Calculated properties

formula & space group & system & experimental value & theory & remark & result \\
\hline
BaSrPbF$_{6}$ & Imm2 & [100] axis strained uniaxially by +1% & - & HSE06 & - & calculated smallest direct gap 6.778 eV; energy relative to the unstrained cell 0.306 meV/atom; uniaxial stress, positive in tension 0.732 GPa \\
Li$_{2}$ZnBr$_{2}$I$_{2}$ & P1 & - & - & r2SCAN & - & calculated smallest direct gap 4.019 eV \\
CaZrSe$_{3}$ & Pnma & - & - & r2SCAN & - & calculated smallest direct gap 0.612 eV \\
Ba3SiBr2 & Immm & - & - & HSE06 & - & calculated smallest direct gap 0.360 eV \\
CuGaSnSe$_{4}$ & I$\bar{4}$ & (001) biaxial strain, ε$_{∥}$ = +2%, ε$_{⊥}$ = 0 & - & HSE06 & - & calculated smallest direct gap 1.581 eV; energy relative to the unstrained cell 3.847 meV/atom; mean in-plane stress, positive in tension 1.321 GPa \\
B$_{5}$N$_{3}$As$_{2}$ & Cm & - & - & HSE06 & - & calculated smallest direct gap 1.050 eV \\
Ga3Al2P4Sb & R3m & - & - & rSCAN & - & calculated smallest direct gap 0.320 eV \\
Pb$_{2}$Cd$_{4}$Se$_{3}$Te$_{3}$ & Cm & - & - & LDA & - & calculated smallest direct gap 0.984 eV \\
Ga$_{2}$AlAs$_{3}$ & I$\bar{4}$m2 & biaxially strained by -1.2% in the (001) plane & - & MS2 & - & calculated smallest direct gap 1.430 eV \\
Sc$_{2}$CuInO$_{5}$ & P3m1 & under an applied pressure of 9 GPa & - & HSE06 & - & calculated smallest direct gap 0.320 eV \\
C8O4Se2 & Pnnm & - & - & HSE06+D3 & doubtful: it relaxed to a cell whose proportions differ from the given one's by over 8% & calculated smallest direct gap 2.219 eV \\
Pb$_{5}$MgSe$_{3}$S$_{3}$ & P4/mmm & - & - & PBEsol & - & calculated smallest direct gap 0.206 eV \\
CCl$_{3}$F$_{3}$Si & C2/m & under an applied pressure of 1 GPa & - & DSH & - & calculated smallest direct gap 10.58 eV \\
2H-GaP & - & - & GaP (P63mc): band gap = 2.19 eV (nanostructure, film, 10 K, photoluminescence excitation) & DD-RSH-CAM & - & calculated smallest direct gap 2.186 eV \\
Rb$_{4}$CsH$_{5}$ & R$\bar{3}$m & - & - & vdW-DF2 & - & calculated smallest direct gap 2.701 eV \\
RbSbTe$_{2}$ & R3m & - & - & HSE06 & - & calculated smallest direct gap 1.715 eV; hole mass (harmonic mean over directions) 0.952 m_e \\